Q: What does Stillinger-Weber (force field) give for wurtzite CdS (P63mc) (-1.5% biaxial strain in the (0001) plane)?
A: The E_strained − E_unstrained is 4.953 meV/atom and the average in-plane stress (tensile positive) is -2.178 GPa.

Task: estimate the PET-OMat-S (machine-learned potential) result for YSc3InN5 (Cmcm).
Answer: S-wave velocity of the polycrystalline material 4.654 km s⁻¹ and Debye temperature from elastic constants 660.3 K

Experimentally, MnB (Pnma) has a = 5.56, b = 2.977, c = 4.145 Å (diffraction, on the paper's own axes) and a density of 6.2 g/cm³ (288 K).
Task: estimate the PBE result for beta-manganese monoboride (ISPIN = 1).
Answer: a-axis lattice constant 5.529 Å, lattice parameter b 2.841 Å, c-axis length 4.083 Å, density ρ 6.809 g/cm3 and mean NN distance 1.935 Å

Q: What does PET-MAD-S 1.6 (machine-learned potential) give for LaY (R-3m) (at 4 GPa)?
A: The V/N is 31 Å³/atom.

Experiment gives unstrained BaTiO3 (P4mm) a band gap of 3.2 eV.
Task: estimate the HSE03 result for tetragonal barium titanium oxide ((001) in-plane biaxial strain of -2.4%).
Answer: calculated E_g 3.1 eV

Q: What does LDA give for wurtzite zinc(II) sulfide (P63mc) (uniaxial strain ∥ [11-20]: +2.4%)?
A: The E_strained − E_unstrained is 2.930 meV/atom and the uniaxial stress (tension positive) is 2.060 GPa.

Task: estimate the PBEsol result for BaAl2HfO6 (R32).
Answer: calculated E_g 3.2 eV

Q: What does SevenNet-l3i5 (machine-learned potential) give for Co2GeSi (Pmn21)?
A: The V/N is 12 Å³/atom.

Task: estimate the SevenNet-l3i5 (machine-learned potential) result for ZrVMo2 (P2/m).
Answer: min. optical phonon freq. at Γ (imag. as negative) 105.6 1/cm

Task: estimate the r²SCAN result for a sheet of Mo2S3Se (under an in-plane biaxial strain of -2.4%).
Answer: E_strained − E_unstrained 19.57 meV/atom and mean in-plane stress (σ_xx + σ_yy)/2 (negative in compression) -4.438 N/m

Task: estimate the MACE-MPA-0 (machine-learned potential) result for InAl2N3 (Cm) ((010) in-plane biaxial strain of +2.4%).
Answer: V/N 13 Å³/atom

Task: estimate the HSE06@PBE result for a sheet of gallium(II) telluride (GaTe) (under an in-plane biaxial strain of -1%).
Answer: electron affinity 3.5 eV

Task: estimate the PBEsol result for NaAg3Li4S4 (P-43m).
Answer: bulk modulus 54 GPa

Q: What does r²SCAN give for BaCaF4 (P4/mmm) (+3% biaxial strain in the (001) plane)?
A: The average electron effective mass is 0.63 m₀.

Task: estimate the PBE+U result for Sr3CoTa2O9 (C2).
Answer: largest on-site spin moment 2.730 μB

Task: estimate the PW91 result for willemite-II silicon nitride (I-43d) (external pressure of 1.5 GPa) (remark: doubtful: it includes the strain energy of another functional's geometry).
Answer: relative enthalpy ΔH vs. the P31c polymorph 79.00 meV/atom